Calculated properties

Task: estimate the DFT-HSE06 result for Na2Pb2O3 [I213, #199].
Answer: volume 17.7 Å³/atom

Task: estimate the DFT-PBE result for ZrTa6Se2S [P4/nmm, #129].
Answer: volume 19.9 Å³/atom

Task: estimate the PBE+U result for ilmenite NiMnO3.
Answer: volume 10.0 Å³/atom

Task: estimate the DFT-r2SCAN result for TlBi(SeO3)2 [P-3m1].
Answer: volume 22.5 Å³/atom

Q: What does DFT-r2SCAN give for ThMnNi4 [Cmmm]?
A: The volume is 14.5 Å³/atom.

Task: estimate the DFT-r2SCAN result for LiFe6P4 [P-6m2, #187].
Answer: volume 11.9 Å³/atom

Q: What does DFT-HSE06 give for Lu4N2S3 [Pnnm, #58]?
A: The volume is 19.3 Å³/atom.

Q: What does DFT-r2SCAN give for Sr2CuF6 [Cmce]?
A: The volume is 13.3 Å³/atom.
When Sr2CuF6 (Cmce) is measured, the volume is 14.88 Å³/atom (diffraction).

Task: estimate the DFT-r2SCAN result for Cs2BaW2O8 [R-3m, #166].
Answer: volume 20.0 Å³/atom

Q: What does DFT-r2SCAN give for Mg4SnTe2 [P3m1, #156]?
A: The volume is 30.9 Å³/atom.

Q: What does DFT-r2SCAN give for Ti2CoCu [P3m1]?
A: The volume is 13.9 Å³/atom.

Task: estimate the DFT-PBE result for MnF4 [I4/mmm, #139].
Answer: volume 14.6 Å³/atom

Task: estimate the r2SCAN+rVV10 result for LuBr3 [R-3c, #167].
Answer: volume 30.8 Å³/atom

Task: estimate the DFT-r2SCAN result for CsH7 [P213, #198].
Answer: volume 16.6 Å³/atom

Task: estimate the DFT-r2SCAN result for Ca2Mn2O5 [Pbam, #55].
Answer: volume 11.3 Å³/atom

Task: estimate the r2SCAN+U result for LaCoO2 [R-3m, #166].
Answer: volume 18.3 Å³/atom